Relaxed structures from a DFT study of Ru on Zr's site in Pb2ZrTiO6 (R3m)

They can include metastable forms and reference structures, such as a clean host or a free molecule. Learned potentials proposed many of the starting structures, and made any amorphous part.

A periodic cell (78 O, 26 Pb, 1 Ru, 13 Ti and 12 Zr atoms, charge +1, atomic moments summing to 2.8 μB), relaxed in r2SCAN:
130
Lattice="11.4679 -3.3105 4.7477 8.6009 1.6552 -9.4954 2.867 8.2762 9.4954" pbc="T T T"
O 9.955 2.423 -7.649
Ti 8.605 1.668 -6.285
O 7.151 0.838 -5.367
O 8.607 3.306 -5.362
O 10.012 0.798 -5.344
O 12.907 0.825 -5.318
Pb 11.436 3.318 -4.814
Zr 11.471 -0.021 -3.896
Zr 17.207 0.039 -3.943
Zr 8.585 4.966 -3.903
O 13 -0.89 -2.901
O 15.723 -0.919 -2.925
O 18.695 -0.929 -2.931
O 11.436 1.739 -2.903
O 5.701 1.752 -2.906
O 17.177 1.755 -2.896
O 7.074 4.067 -2.909
O 10.11 4.073 -2.916
O 12.816 4.062 -2.904
Pb 8.602 1.638 -2.514
Pb 14.362 1.676 -2.464
Pb 11.431 6.65 -2.479
Ti 11.477 3.302 -1.554
Ti 14.307 -1.647 -1.528
Ti 5.719 3.319 -1.543
Ti 17.2 3.311 -1.545
O 2.853 -0.001 -0.599
O 8.604 0.039 -0.594
O 14.346 0.002 -0.599
O 4.314 2.454 -0.603
O 7.205 2.458 -0.599
O 9.999 2.461 -0.594
O 12.889 2.469 -0.61
O 15.757 2.483 -0.593
O 18.636 2.484 -0.608
O 11.452 4.954 -0.618
O 17.204 4.977 -0.608
O 12.886 7.446 -0.61
O 10.032 7.456 -0.599
Pb 5.8 0.013 -0.099
Pb 11.411 0.035 -0.098
Pb 17.176 0.024 -0.075
Pb 8.585 4.887 -0.106
Pb 14.347 4.966 -0.061
Ru 8.599 1.649 0.679
Zr 11.419 6.576 0.836
Zr 2.899 1.629 0.87
Zr 14.313 1.648 0.861
O 7.22 0.85 1.696
O 9.985 0.854 1.696
O 8.596 3.244 1.694
O 11.411 -1.509 1.829
O 4.465 0.81 1.844
O 12.739 0.815 1.831
O 2.857 3.404 1.837
O 14.328 3.42 1.834
O 20.074 3.397 1.846
O 7.255 5.644 1.835
O 9.935 5.645 1.835
O 18.704 5.712 1.83
O 13.014 5.809 1.832
O 11.511 8.344 1.834
O 15.833 0.771 1.87
O 15.705 5.745 1.851
Pb 8.593 -1.528 2.237
Pb 11.342 3.224 2.248
Pb 14.169 8.132 2.244
Pb 8.568 8.487 2.236
Pb 14.445 -1.76 2.263
Pb 5.842 3.227 2.25
Pb 17.209 3.375 2.272
Ti 5.653 -0.053 3.236
Ti 11.545 -0.046 3.236
Ti 14.316 4.924 3.223
Ti 8.589 5.039 3.231
Ti 20.065 4.992 3.212
O 7.183 -0.802 4.11
O 10.02 -0.8 4.109
O 5.772 1.642 4.124
O 11.43 1.648 4.116
O 4.298 4.13 4.143
O 7.187 4.079 4.116
O 10.001 4.087 4.11
O 12.883 4.136 4.138
O 18.618 4.146 4.144
O 14.313 6.611 4.146
O 20.052 6.625 4.134
O 12.899 -0.825 4.177
O 17.207 1.636 4.151
O 15.761 4.121 4.152
O 8.593 6.59 4.187
Pb 8.582 1.682 4.62
Pb 14.346 1.656 4.697
Pb 5.676 6.641 4.689
Pb 11.484 6.633 4.679
Pb 17.214 6.567 4.684
Zr 5.729 3.308 5.572
Zr 11.447 3.305 5.57
Zr 17.226 3.28 5.601
Zr 8.604 8.277 5.579
O 7.243 2.446 6.6
O 9.937 2.434 6.59
O 12.96 2.424 6.579
O 15.659 2.458 6.584
O 17.208 5.04 6.59
O 5.752 5.073 6.571
O 11.44 5.07 6.591
O 4.361 7.407 6.587
O 10.13 7.439 6.591
O 12.806 7.4 6.591
O 7.046 7.466 6.593
Pb 11.492 0.041 7.02
Pb 8.579 4.917 7.026
Pb 14.353 4.902 7.02
Ti 11.463 6.598 7.943
Ti 14.35 1.635 7.961
Ti 5.723 6.603 7.97
O 12.9 0.816 8.885
O 14.337 3.31 8.89
O 7.156 5.788 8.892
O 10.025 5.816 8.884
O 12.893 5.796 8.884
O 15.776 5.777 8.899
O 18.64 5.803 8.877
Pb 11.461 3.299 9.428
Pb 2.884 8.23 9.426
Zr 8.602 4.986 10.346
Zr 14.307 4.989 10.346
O 12.815 4.071 11.336
O 8.674 6.765 11.326

A periodic cell (36 O, 12 Pb, 1 Ru, 6 Ti and 5 Zr atoms, charge +3, atomic moments summing to 0.9 μB), relaxed in r2SCAN with forces of up to 0.27 eV/Å left:
60
Lattice="5.7339 -6.621 -4.7477 -2.867 8.2762 -4.7477 5.7339 6.621 4.7477" pbc="T T T"
O 4.358 2.468 -7.788
Ti 2.828 1.579 -6.217
O 5.782 -1.687 -5.338
O 4.304 0.828 -5.339
O 2.884 3.291 -5.33
O 1.41 5.744 -5.317
O 4.284 5.811 -5.333
O 7.126 5.753 -5.318
Pb 5.796 3.229 -4.881
Pb 2.897 -1.672 -4.792
Pb 0.128 3.341 -4.84
Zr 5.795 -0.056 -3.906
Zr 2.911 4.96 -3.884
Zr 8.614 4.963 -3.948
O 1.283 9.131 -3.099
O 4.217 -0.852 -2.869
O 7.305 -0.941 -2.9
O 5.694 1.726 -2.866
O 1.343 4.075 -2.882
O 8.538 6.728 -2.893
O 2.751 6.767 -2.892
O 4.143 9.067 -2.878
O 7.314 9.094 -2.865
O 4.375 4.085 -2.828
O 7.08 4.084 -2.844
Pb 5.811 -3.381 -2.457
Pb 3.018 1.6 -2.52
Pb 8.622 1.746 -2.46
Pb 5.863 6.472 -2.489
Pb 0.129 6.642 -2.472
Ti -0.074 3.336 -1.608
Ti 2.912 -1.674 -1.51
Ti 8.609 -1.584 -1.461
Ti 5.784 3.31 -1.533
Ti 2.994 8.225 -1.463
O 2.893 0.039 -0.557
O 7.166 2.462 -0.564
O 5.735 4.948 -0.565
O 1.393 7.515 -0.617
O 2.81 9.907 -0.58
O 8.596 -0.011 -0.534
O 1.55 2.338 -0.503
O 4.237 2.448 -0.51
O 10.061 2.47 -0.543
O 4.276 7.398 -0.506
O 7.175 7.426 -0.536
O 4.302 12.414 -0.55
Pb 0.036 0.013 -0.075
Pb 5.789 -0.006 -0.099
Pb 2.946 4.909 -0.092
Ru 2.84 1.649 0.71
Zr 8.623 1.649 0.904
Zr 5.746 6.598 0.919
O 2.754 3.187 1.708
O 8.574 3.404 1.902
O 4.234 5.587 1.869
O 7.24 5.701 1.905
O 5.733 8.343 1.919
O 4.346 10.649 1.912
Pb 5.817 3.362 2.267

A periodic cell (78 O, 26 Pb, 1 Ru, 13 Ti and 12 Zr atoms, charge +3, atomic moments summing to 0.9 μB), relaxed in r2SCAN with forces of up to 0.10 eV/Å left:
130
Lattice="11.4679 -3.3105 4.7477 8.6009 1.6552 -9.4954 2.867 8.2762 9.4954" pbc="T T T"
O 10.023 2.358 -7.62
Ti 8.652 1.637 -6.263
O 15.814 0.818 -5.367
O 7.177 0.841 -5.337
O 10.044 0.76 -5.315
O 12.929 0.796 -5.301
O 8.657 3.277 -5.335
Pb 11.463 3.296 -4.794
Zr 11.512 -0.05 -3.867
Zr 17.256 0.016 -3.922
Zr 8.626 4.937 -3.876
O 13.044 -0.909 -2.881
O 15.765 -0.929 -2.885
O 18.753 -0.932 -2.912
O 5.732 1.72 -2.867
O 11.439 1.71 -2.867
O 17.211 1.73 -2.876
O 7.128 4.014 -2.874
O 12.848 4.036 -2.872
O 10.149 4.055 -2.885
Pb 8.714 1.598 -2.515
Pb 11.49 6.593 -2.453
Pb 14.426 1.629 -2.443
Ti 5.719 3.315 -1.558
Ti 14.364 -1.687 -1.502
Ti 11.538 3.28 -1.53
Ti 17.233 3.277 -1.509
O 2.929 -0.04 -0.567
O 8.637 0.031 -0.568
O 14.336 -0.022 -0.57
O 4.377 2.423 -0.57
O 9.994 2.44 -0.57
O 12.915 2.443 -0.57
O 15.786 2.444 -0.564
O 18.666 2.437 -0.582
O 11.49 4.924 -0.591
O 17.242 4.941 -0.57
O 10.056 7.4 -0.569
O 12.925 7.415 -0.57
O 7.303 2.371 -0.546
Pb 5.79 -0.063 -0.098
Pb 11.579 -0.077 -0.117
Pb 17.269 -0.031 -0.068
Pb 8.64 4.931 -0.102
Pb 14.382 4.921 -0.039
Ru 8.625 1.623 0.677
Zr 2.953 1.599 0.895
Zr 14.357 1.615 0.883
Zr 11.468 6.55 0.868
Zr 17.235 6.604 0.88
O 9.96 0.864 1.597
O 7.282 0.847 1.667
O 8.589 3.17 1.66
O 11.417 -1.518 1.837
O 12.753 0.781 1.837
O 9.969 5.581 1.839
O 4.534 0.786 1.856
O 15.878 0.75 1.919
O 2.919 3.365 1.879
O 14.343 3.379 1.865
O 20.095 3.375 1.877
O 7.303 5.598 1.851
O 13.031 5.744 1.872
O 15.73 5.704 1.886
O 18.739 5.699 1.875
O 11.519 8.31 1.871
Pb 14.521 -1.842 2.271
Pb 8.64 -1.697 2.286
Pb 5.799 3.249 2.302
Pb 11.524 3.277 2.299
Pb 17.261 3.344 2.301
Pb 14.217 8.139 2.272
Pb 8.628 8.453 2.267
Ti 20.107 4.939 3.239
Ti 5.685 -0.085 3.272
Ti 11.616 -0.091 3.274
Ti 14.385 4.912 3.253
Ti 8.631 5.027 3.272
O 10.05 -0.813 4.105
O 5.815 1.613 4.145
O 11.462 1.612 4.123
O 7.222 4.073 4.144
O 10.039 4.063 4.129
O 12.914 4.095 4.146
O 20.095 6.602 4.149
O 12.942 -0.87 4.221
O 17.281 1.591 4.184
O 4.346 4.098 4.161
O 15.807 4.076 4.183
O 18.669 4.103 4.183
O 8.637 6.584 4.201
O 14.348 6.574 4.181
Pb 8.632 1.645 4.657
Pb 14.396 1.633 4.73
Pb 5.734 6.588 4.721
Pb 11.544 6.597 4.704
Pb 17.261 6.553 4.719
Zr 5.78 3.265 5.6
Zr 11.483 3.266 5.593
Zr 17.267 3.254 5.638
Zr 8.663 8.249 5.615
O 7.288 2.414 6.629
O 9.979 2.397 6.62
O 13.009 2.39 6.599
O 15.715 2.405 6.616
O 5.777 5.04 6.602
O 11.496 5.032 6.621
O 17.251 5.013 6.638
O 4.409 7.394 6.628
O 7.094 7.43 6.619
O 10.173 7.399 6.623
O 12.847 7.376 6.629
Pb 8.623 4.88 7.05
Pb 11.523 0.015 7.05
Pb 14.377 4.887 7.05
Ti 14.378 1.615 7.989
Ti 5.762 6.559 7.997
Ti 11.499 6.553 7.966
O 12.94 0.797 8.919
O 14.382 3.291 8.922
O 7.206 5.763 8.92
O 10.064 5.78 8.917
O 12.923 5.766 8.915
O 15.78 5.81 8.933
O 18.672 5.787 8.922
Pb 11.495 3.276 9.448
Pb 2.935 8.201 9.459
Zr 14.354 4.949 10.376
O 8.717 6.745 11.337
O 12.838 4.067 11.371

A periodic cell (78 O, 26 Pb, 13 Ti and 13 Zr atoms), relaxed in r2SCAN:
130
Lattice="11.4679 -3.3105 4.7477 8.6009 1.6552 -9.4954 2.867 8.2762 9.4954" pbc="T T T"
O 9.943 2.434 -7.609
Ti 8.603 1.666 -6.24
O 7.15 0.842 -5.319
O 10.025 0.817 -5.31
O 12.892 0.835 -5.308
O 15.761 0.817 -5.306
O 8.609 3.314 -5.316
Pb 11.474 3.313 -4.773
Zr 11.477 0 -3.863
Zr 17.21 0.013 -3.869
Zr 8.6 4.968 -3.862
O 13.004 -0.861 -2.866
O 15.706 -0.91 -2.869
O 18.711 -0.906 -2.872
O 5.695 1.755 -2.874
O 11.453 1.758 -2.868
O 17.188 1.754 -2.86
O 7.089 4.069 -2.871
O 10.129 4.102 -2.871
O 12.821 4.083 -2.867
Pb 8.617 1.652 -2.429
Pb 14.351 1.666 -2.424
Pb 11.455 6.616 -2.427
Ti 14.325 -1.654 -1.49
Ti 5.736 3.315 -1.496
Ti 11.472 3.309 -1.493
Ti 17.205 3.307 -1.495
O 2.865 0.002 -0.564
O 8.612 0 -0.568
O 14.347 0.008 -0.567
O 4.295 2.484 -0.565
O 7.165 2.472 -0.573
O 10.027 2.49 -0.571
O 12.9 2.479 -0.569
O 15.762 2.497 -0.564
O 18.637 2.483 -0.564
O 11.478 4.971 -0.567
O 17.211 4.97 -0.573
O 10.034 7.448 -0.566
O 12.898 7.453 -0.57
Pb 5.74 0.002 -0.019
Pb 11.464 -0.001 -0.02
Pb 17.208 -0.009 -0.025
Pb 8.59 4.951 -0.019
Pb 14.326 4.953 -0.022
Zr 14.339 1.649 0.89
Zr 2.869 1.652 0.886
Zr 8.598 1.653 0.883
Zr 11.452 6.617 0.888
Zr 17.196 6.624 0.887
O 11.451 -1.554 1.882
O 4.399 0.786 1.883
O 7.086 0.771 1.883
O 10.117 0.784 1.877
O 12.805 0.787 1.88
O 15.865 0.797 1.885
O 2.862 3.411 1.884
O 8.588 3.407 1.876
O 14.311 3.415 1.877
O 20.067 3.405 1.887
O 7.248 5.734 1.884
O 9.95 5.726 1.889
O 15.691 5.724 1.885
O 18.716 5.734 1.877
O 13.001 5.775 1.876
O 11.495 8.371 1.884
Pb 14.406 -1.72 2.312
Pb 8.603 -1.633 2.319
Pb 5.753 3.294 2.322
Pb 11.456 3.286 2.32
Pb 17.208 3.335 2.319
Pb 14.275 8.243 2.313
Pb 8.586 8.358 2.309
Ti 5.718 -0.011 3.258
Ti 11.484 -0.01 3.251
Ti 8.601 4.981 3.258
Ti 14.332 4.959 3.252
Ti 20.07 4.971 3.253
O 10.027 -0.827 4.18
O 12.889 -0.829 4.195
O 5.739 1.656 4.184
O 11.468 1.657 4.178
O 17.212 1.655 4.185
O 4.302 4.142 4.186
O 7.163 4.133 4.179
O 10.024 4.123 4.184
O 12.889 4.144 4.178
O 15.76 4.129 4.178
O 18.623 4.147 4.182
O 8.593 6.615 4.199
O 14.329 6.622 4.183
O 20.064 6.622 4.176
Pb 14.342 1.647 4.725
Pb 8.604 1.669 4.711
Pb 5.742 6.62 4.723
Pb 11.489 6.615 4.723
Pb 17.219 6.628 4.722
Zr 5.737 3.311 5.629
Zr 11.469 3.309 5.626
Zr 17.205 3.312 5.636
Zr 8.614 8.265 5.627
O 7.26 2.444 6.628
O 9.952 2.429 6.628
O 12.982 2.428 6.631
O 15.675 2.438 6.625
O 5.749 5.074 6.626
O 11.464 5.066 6.625
O 17.185 5.066 6.633
O 4.382 7.396 6.631
O 7.066 7.438 6.63
O 10.13 7.409 6.633
O 12.823 7.39 6.627
Pb 11.495 0.033 7.068
Pb 8.611 4.939 7.07
Pb 14.338 4.948 7.069
Ti 14.345 1.657 8.003
Ti 5.732 6.606 8.005
Ti 11.475 6.618 8.004
O 12.9 0.831 8.926
O 14.342 3.317 8.925
O 7.17 5.791 8.928
O 10.035 5.79 8.93
O 12.902 5.781 8.929
O 15.762 5.803 8.934
O 18.633 5.794 8.925
Pb 11.462 3.318 9.472
Zr 14.335 4.965 10.385
O 12.812 4.083 11.376
O 8.608 6.72 11.38
Pb 14.346 4.961 14.217

A periodic cell (36 O, 12 Pb, 1 Ru, 6 Ti and 5 Zr atoms, charge +4), relaxed in HSE06 with forces of up to 0.13 eV/Å left:
60
Lattice="5.7339 -6.621 -4.7477 -2.867 8.2762 -4.7477 5.7339 6.621 4.7477" pbc="T T T"
O 4.352 2.72 -7.853
O 3.051 0.146 -7.615
Ti 2.755 1.585 -6.159
O 4.384 5.681 -5.355
O 5.689 -1.669 -5.306
O 4.392 0.945 -5.342
O 2.841 3.28 -5.303
O 1.48 5.913 -5.3
O 7.194 5.898 -5.264
Pb 5.62 3.258 -4.824
Pb 0.052 3.31 -4.716
Zr 2.873 4.981 -3.857
Zr 8.599 4.994 -3.888
Zr 5.712 0.012 -3.828
O 1.19 8.988 -3.117
O 7.188 -1.061 -2.868
O 5.871 1.76 -2.851
O 3.014 6.77 -2.868
O 2.973 -3.203 -2.78
O 4.127 -0.732 -2.831
O 0.148 1.71 -2.791
O 4.367 4.041 -2.849
O 1.331 4.165 -2.849
O 7.082 4.186 -2.75
O 7.255 8.978 -2.819
O 4.093 9.219 -2.839
Pb 2.784 1.657 -2.467
Pb 5.788 -3.286 -2.413
Pb 8.561 1.774 -2.435
Pb 5.658 6.49 -2.448
Pb -0.003 6.64 -2.401
Ti 2.891 -1.741 -1.515
Ti -0.1 3.345 -1.507
Ti 5.845 3.367 -1.542
Ti 8.601 -1.527 -1.401
Ti 2.988 8.235 -1.384
O 1.535 7.346 -0.567
O 8.438 -0.005 -0.46
O 2.636 0.142 -0.535
O 4.251 2.211 -0.515
O 10.098 2.421 -0.501
O 1.622 2.572 -0.509
O 7.184 2.559 -0.51
O 5.611 4.931 -0.54
O 7.257 7.34 -0.46
O 4.357 7.524 -0.486
O 2.76 9.912 -0.531
O 4.36 12.351 -0.52
Pb 2.733 4.997 -0.058
Pb 0.053 -0.014 -0.016
Pb 5.781 0.071 0.004
Pb 8.573 4.985 0.005
Ru 2.878 1.659 0.671
Zr 8.635 1.657 0.959
Zr 5.688 6.564 0.978
O 3.069 3.142 1.623
O 7.155 5.595 1.927
O 4.115 5.748 1.932
O 4.33 10.598 1.946
Pb 5.765 3.31 2.338

A periodic cell (36 O, 12 Pb, 1 Ru, 6 Ti and 5 Zr atoms, charge +3, net moment 1 μB), relaxed in HSE06 with forces of up to 0.17 eV/Å left:
60
Lattice="5.7339 -6.621 -4.7477 -2.867 8.2762 -4.7477 5.7339 6.621 4.7477" pbc="T T T"
Ti 2.725 1.576 -6.171
O 5.742 -1.641 -5.313
O 4.351 0.908 -5.347
O 3.004 3.295 -5.323
O 1.445 5.79 -5.307
O 4.305 5.84 -5.317
O 7.144 5.826 -5.26
Pb 5.535 3.257 -4.861
Pb 2.947 8.219 -4.786
Pb 2.922 -1.7 -4.722
Zr 2.832 4.94 -3.87
Zr 8.612 5.023 -3.88
Zr 5.741 0.049 -3.828
O -1.252 9.122 -3.229
O 1.371 9.182 -2.99
O 7.241 -0.952 -2.884
O 4.244 -0.891 -2.863
O 4.439 4.195 -2.873
O 2.907 6.744 -2.876
O 8.693 6.783 -2.856
O 5.673 1.797 -2.828
O 1.355 4.057 -2.841
O 4.166 9.089 -2.834
O 7.353 9.097 -2.842
O 7.163 4.108 -2.744
Pb 2.696 1.544 -2.473
Pb 5.541 6.441 -2.479
Pb 5.702 -3.218 -2.42
Pb 8.763 1.797 -2.429
Pb -0.045 6.584 -2.382
Ti 5.936 3.359 -1.608
Ti 2.891 -1.611 -1.437
Ti 8.621 -1.551 -1.406
Ti 0.04 3.3 -1.43
Ti 2.951 8.25 -1.397
O 2.916 0.015 -0.553
O 1.468 7.432 -0.575
O 8.587 0.004 -0.49
O 4.028 2.365 -0.452
O 1.426 2.499 -0.503
O 7.112 2.475 -0.506
O 10.011 2.512 -0.529
O 5.678 4.93 -0.544
O 4.279 7.429 -0.492
O 2.883 9.923 -0.542
O 4.316 12.421 -0.536
O 7.198 7.45 -0.447
Pb 2.76 5.019 -0.046
Pb 5.684 9.938 0.046
Ru 2.959 1.698 0.804
Zr 5.703 6.524 0.927
Zr 8.617 1.653 0.968
O 2.86 3.175 1.788
O 8.573 3.413 1.911
O 4.178 5.661 1.917
O 7.257 5.77 1.939
O 5.703 8.321 1.934
O 4.358 10.687 1.883
Pb 5.865 3.29 2.347
Pb 5.687 6.613 4.684

A periodic cell (36 O, 12 Pb, 1 Ru, 6 Ti and 5 Zr atoms, charge +2, net moment 2 μB), relaxed in HSE06 with forces of up to 0.21 eV/Å left:
60
Lattice="5.7339 -6.621 -4.7477 -2.867 8.2762 -4.7477 5.7339 6.621 4.7477" pbc="T T T"
O 4.388 2.469 -7.803
Ti 2.773 1.605 -6.167
O 5.745 -1.674 -5.323
O 4.305 0.847 -5.341
O 2.89 3.304 -5.319
O 1.417 5.828 -5.306
O 4.31 5.792 -5.341
O 7.12 5.772 -5.313
Pb 5.739 3.313 -4.792
Pb 2.885 -1.654 -4.737
Pb 0.025 3.314 -4.712
Zr 5.764 0.003 -3.853
Zr 2.864 4.975 -3.865
Zr 8.606 4.995 -3.884
O 1.284 9.097 -3.084
O 7.258 -0.956 -2.882
O 4.212 -0.842 -2.87
O 5.729 1.764 -2.863
O 1.353 4.074 -2.866
O 4.405 4.165 -2.859
O 8.599 6.749 -2.873
O 2.848 6.77 -2.886
O 4.134 9.115 -2.861
O 7.1 4.11 -2.838
O 7.308 9.097 -2.845
Pb 2.86 1.612 -2.461
Pb 5.796 -3.328 -2.423
Pb 8.63 1.855 -2.42
Pb 5.746 6.402 -2.448
Pb 0.003 6.723 -2.405
Ti 2.887 -1.679 -1.49
Ti -0.011 3.333 -1.483
Ti 5.736 3.276 -1.474
Ti 8.603 -1.535 -1.421
Ti 2.977 8.219 -1.428
O 2.829 0.081 -0.581
O 5.721 4.956 -0.562
O 1.427 7.467 -0.607
O 2.823 9.911 -0.578
O 4.304 12.424 -0.555
O 8.579 -0.003 -0.494
O 1.48 2.439 -0.537
O 4.266 2.469 -0.55
O 7.153 2.492 -0.546
O 10.034 2.499 -0.539
O 4.283 7.434 -0.505
O 7.183 7.441 -0.498
Pb 5.77 0.006 -0.053
Pb 0.043 0.037 -0.019
Pb 2.862 4.92 -0.038
Ru 2.864 1.642 0.723
Zr 5.711 6.573 0.947
Zr 8.616 1.657 0.952
O 2.83 3.183 1.653
O 8.587 3.421 1.917
O 4.192 5.631 1.892
O 7.236 5.733 1.903
O 5.727 8.34 1.909
O 4.347 10.653 1.898
Pb 5.763 3.306 2.343

A periodic cell (36 O, 12 Pb, 1 Ru, 6 Ti and 5 Zr atoms, charge +1, net moment 3 μB), relaxed in HSE06 with forces of up to 0.18 eV/Å left:
60
Lattice="5.7339 -6.621 -4.7477 -2.867 8.2762 -4.7477 5.7339 6.621 4.7477" pbc="T T T"
O 4.181 2.411 -7.639
Ti 2.918 1.671 -6.217
Pb 6.027 3.465 -5.32
O 4.291 5.729 -5.31
O 7.045 5.694 -5.294
O 5.632 -1.714 -5.247
O 4.188 0.778 -5.227
O 2.754 3.241 -5.232
O 1.319 5.733 -5.213
Pb 3.11 -1.563 -4.87
Pb 0.245 3.465 -4.914
Zr 8.684 4.988 -3.951
Zr 5.845 0.054 -3.89
Zr 2.974 5.022 -3.894
O 8.464 6.67 -2.852
O 1.196 9.048 -2.917
O 7.178 -1.008 -2.812
O 4.21 -0.917 -2.838
O 1.316 4.056 -2.836
O 7.08 4.082 -2.81
O 2.706 6.693 -2.783
O 4.126 9.044 -2.85
O 7.123 8.979 -2.818
O 5.57 1.652 -2.688
O 4.234 3.996 -2.709
Pb 5.958 -3.159 -2.58
Pb 3.121 1.798 -2.56
Pb 8.921 1.82 -2.559
Pb 0.254 6.739 -2.571
Pb 6.038 6.783 -2.577
Ti 5.882 3.398 -1.655
Ti 2.938 -1.617 -1.512
Ti 8.625 -1.527 -1.483
Ti 0.077 3.355 -1.523
Ti 3.01 8.221 -1.476
O 7.139 7.408 -0.553
O 1.364 7.488 -0.561
O 4.266 12.402 -0.55
O 8.572 -0.056 -0.496
O 2.757 -0.037 -0.466
O 6.999 2.417 -0.464
O 9.96 2.492 -0.535
O 5.597 4.873 -0.489
O 4.228 7.433 -0.467
O 2.716 9.877 -0.55
O 1.319 2.414 -0.444
O 4.07 2.365 -0.407
Pb 0.096 0.088 -0.093
Pb 5.726 0.317 -0.141
Pb 3.143 4.821 -0.14
Ru 2.767 1.602 0.761
Zr 8.614 1.722 0.858
Zr 5.815 6.614 0.871
O 2.692 3.125 1.851
O 4.194 5.633 1.887
O 7.18 5.66 1.941
O 4.288 10.622 1.921
O 8.5 3.357 1.98
O 5.596 8.278 1.981
Pb 5.946 3.465 2.17

A periodic cell (36 O, 12 Pb, 1 Ru, 6 Ti and 5 Zr atoms, net moment 2 μB), relaxed in HSE06:
60
Lattice="5.7339 -6.621 -4.7477 -2.867 8.2762 -4.7477 5.7339 6.621 4.7477" pbc="T T T"
O 4.129 2.431 -7.564
Ti 2.937 1.687 -6.223
Pb 6.009 3.483 -5.402
O 4.284 5.741 -5.292
O 7.048 5.696 -5.286
O 5.634 -1.72 -5.249
O 4.184 0.77 -5.227
O 2.731 3.245 -5.209
O 1.304 5.725 -5.197
Pb 3.1 -1.559 -4.852
Pb 0.257 3.462 -4.922
Zr 5.84 0.052 -3.895
Zr 2.972 5.024 -3.894
Zr 8.671 4.968 -3.945
O 4.207 -0.922 -2.85
O 8.457 6.662 -2.86
O 1.176 9.049 -2.916
O 4.108 9.047 -2.861
O 7.177 -0.98 -2.804
O 1.307 4.06 -2.827
O 7.076 4.08 -2.795
O 2.694 6.698 -2.786
O 7.109 8.968 -2.818
O 5.582 1.647 -2.701
O 4.244 4.01 -2.723
Pb 6.031 -3.189 -2.596
Pb 8.921 1.806 -2.552
Pb 0.266 6.741 -2.572
Pb 6.042 6.768 -2.562
Pb 3.149 1.8 -2.539
Ti 5.863 3.395 -1.643
Ti 2.939 -1.61 -1.506
Ti 8.63 -1.548 -1.501
Ti 0.074 3.352 -1.523
Ti 3.001 8.219 -1.482
O 7.129 7.4 -0.555
O 1.356 7.487 -0.571
O 2.704 9.883 -0.564
O 4.249 12.396 -0.55
O 2.798 -0.06 -0.506
O 8.595 -0.063 -0.513
O 4.12 2.409 -0.452
O 7.013 2.411 -0.478
O 9.964 2.476 -0.532
O 5.617 4.885 -0.493
O 4.232 7.462 -0.474
O 1.33 2.429 -0.44
Pb 5.683 0.354 -0.157
Pb 3.151 4.72 -0.087
Pb 0.095 0.079 -0.044
Ru 2.753 1.585 0.748
Zr 8.602 1.705 0.855
Zr 5.809 6.622 0.866
O 2.688 3.206 1.886
O 4.206 5.653 1.898
O 7.182 5.658 1.928
O 4.285 10.617 1.924
O 8.487 3.345 1.967
O 5.604 8.282 1.983
Pb 5.968 3.462 2.171

A periodic cell (36 O, 12 Pb, 1 Ru, 6 Ti and 5 Zr atoms, charge -1, net moment 1 μB), relaxed in HSE06 with forces of up to 0.11 eV/Å left:
60
Lattice="5.7339 -6.621 -4.7477 -2.867 8.2762 -4.7477 5.7339 6.621 4.7477" pbc="T T T"
O 4.2 2.42 -7.611
Ti 2.897 1.676 -6.236
O 4.268 0.818 -5.31
O 2.814 3.278 -5.285
O 4.313 5.727 -5.325
O 7.112 5.726 -5.342
O 1.372 5.815 -5.262
O 5.692 -1.738 -5.247
Pb 5.807 3.392 -4.817
Pb 2.926 -1.626 -4.747
Pb 0.098 3.296 -4.747
Zr 5.78 -0.007 -3.897
Zr 2.878 4.985 -3.875
Zr 8.652 4.993 -3.908
O 1.365 8.988 -2.96
O 7.229 -0.955 -2.869
O 4.185 -0.81 -2.874
O 5.683 1.731 -2.874
O 1.339 4.07 -2.868
O 4.357 4.076 -2.872
O 7.081 4.084 -2.92
O 2.842 6.743 -2.883
O 8.526 6.7 -2.882
O 7.211 9.037 -2.865
O 4.147 9.126 -2.889
Pb 6.073 -3.388 -2.528
Pb 8.704 1.844 -2.451
Pb 0.086 6.994 -2.541
Pb 3.005 1.606 -2.447
Pb 5.902 6.585 -2.446
Ti 2.907 -1.681 -1.498
Ti 8.613 -1.595 -1.472
Ti 0.053 3.343 -1.488
Ti 5.73 3.29 -1.509
Ti 2.928 8.245 -1.486
O 2.812 -0.034 -0.564
O 10.025 2.426 -0.592
O 7.176 2.49 -0.612
O 5.728 4.967 -0.61
O 7.166 7.436 -0.577
O 1.419 7.451 -0.586
O 4.278 7.488 -0.56
O 2.782 9.912 -0.609
O 4.276 12.374 -0.601
O 8.581 -0.066 -0.528
O 1.384 2.464 -0.539
O 4.346 2.484 -0.546
Pb 0.097 0.104 -0.006
Pb 5.662 0.091 0.009
Pb 2.914 4.811 0.018
Ru 2.842 1.631 0.694
Zr 8.618 1.674 0.882
Zr 5.744 6.591 0.884
O 2.757 3.292 1.791
O 8.586 3.42 1.856
O 4.21 5.67 1.868
O 7.233 5.734 1.861
O 5.723 8.338 1.857
O 4.313 10.611 1.874
Pb 5.704 3.263 2.305
